compound, symmetry, system, functional, remark, result, experiment
GaAl3As3Sb, "Cm, No. 8", (100) plane strained biaxially by -0.5%, hybrid DFT (HSE06), without LO-TO splitting, highest optical phonon frequency at Γ 366 1/cm, -
R-phase bismuth ferrite, -, -, DFT-PBEsol, -, highest spin moment of any atom 3.521 μB, "ordered moment 4.11 μB (rhombohedrally distorted perovskite, single crystal, for Fe)"
tungsten aluminum carbide (W2AlC), "P63/mmc, No. 194", -, DFT (r2SCAN), -, density ρ 12.83 g/cm³; average distance from each atom to its closest neighbor 2.286 Å; cell length a 2.982 Å; unit-cell edge length c 13.68 Å; mean bond length between the W site and its 3 nearest neighbours 2.123 Å, -
ordered Hg0.75Cd0.25Te, "P-43m, No. 215", -, AM05, -, theoretical bandgap energy 0.00 eV, -
Ta4Nb3, P6/mmm, -3.6% biaxial strain in the (0001) plane, hybrid DFT (HSE06), without LO-TO splitting, highest optical phonon frequency at Γ 358 1/cm, -
MnTe, Cmc21, -, DFT (r2SCAN), -, magnetic moment per atom 0.00 μB/atom, -
intermetallic Hf2Pt3Al, "R-3m, No. 166", -, DFT (r2SCAN), -, density ρ 15.96 g/cm³; average distance from each atom to its closest neighbor 2.696 Å; cell length a 5.326 Å; unit-cell edge length c 12.31 Å; mean bond length between the Hf site and its 16 nearest neighbours 3.099 Å, -
MgPb2SnTe2S2, "P2/m, No. 10", -, PET-OMat-S (machine-learned potential), -, B0 47 GPa, -
Ta3GeC, "Cmcm, No. 63", -, DFT-PBEsol, without LO-TO splitting, highest optical phonon frequency at Γ 737 1/cm, -
Ga2AlNP2, Imm2, -3% biaxial strain in the (001) plane, PET-OMAD-S+D3(BJ) (machine-learned potential), -, ΔE vs. the undeformed cell 13.95 meV per atom; mean biaxial stress (tension positive) -4.739 GPa, -
LiO2Cl, "Cmcm, No. 63", under an applied pressure of 1 GPa, r2SCAN+D3(BJ), without LO-TO splitting, highest optical phonon frequency at Γ 856 1/cm, -
Ca2IrAgC, P4/mmm, -, DFT (r2SCAN), -, mean atomic volume 20.2 Å^3/atom, -
KBiSeTe, R3m, -, HSEsol, -, theoretical smallest direct gap 1.953 eV, -
Cd3SnSeTe3, "R3m, No. 160", -, hybrid DFT (HSE06), -, density ρ 5.313 g/cm³; average distance from each atom to its closest neighbor 2.824 Å; cell length a 4.546 Å; unit-cell edge length c 48.07 Å; mean bond length between the Sn site and its 4 nearest neighbours 3.066 Å, -
sodium cadmium thorium telluride (Na2CdThTe4), "P2/m, No. 10", -, DFT-PBEsol, -, G_Hill 12.46 GPa; VRH Young's modulus 32.85 GPa; Voigt-Reuss-Hill Poisson ratio ν_VRH 0.318; longitudinal wave velocity of the polycrystalline aggregate 2.793 km/s; polycrystalline transverse sound velocity 1.443 km/s, -
potassium aluminum thallium iodide (K2AlTlI6), "R3, No. 146", -, hybrid DFT (HSE06), -, theoretical smallest direct gap 2.931 eV, -
strontium mercury indium germanide (SrHgIn2Ge), "I4mm, No. 107", (110) plane strained biaxially by -0.8%, PET-MAD-S 1.6 (machine-learned potential), -, mean atomic volume 26.0 Å^3/atom, -
Ca4PCl5, "C2/m, No. 12", under uniaxial strain of +1% in the [100] direction, DFT (r2SCAN), -, ΔE vs. the undeformed cell 0.555 meV per atom; uniaxial stress (tension positive) 0.637 GPa, -
manganese iron boride (MnFeB2), "Imm2, No. 44", -, DFT-PBEsol, -, theoretical bandgap energy 0.00 eV, -
Cu2HgSnSe3Te, "Cm, No. 8", "under biaxial strain of -1.5% in the (010) plane, other dimensions fixed", DFT-PBEsol, -, lowest zone-center optical phonon frequency (negative if imaginary) 30.93 1/cm, -
CaPdAs2O6, "R3, No. 146", -, HISS, doubtful: the cell may not be fully relaxed, theoretical smallest direct gap 3.130 eV, -
Na2MoO2Se2, C2/c, on the lattice of Na2MoO2S2, SevenNet-l3i5 (machine-learned potential), doubtful: it relaxed to a cell whose proportions differ from the given one's by over 8%; without LO-TO splitting, highest optical phonon frequency at Γ 927 1/cm, -
copper tin chloride (Cu2SnCl6), "R-3, No. 148", -, DFT (r2SCAN), -, electron effective mass m* 0.53 m_e, -
Na2CuPS4, "I-4, No. 82", -, HSEsol, -, mean atomic volume 20.5 Å^3/atom, -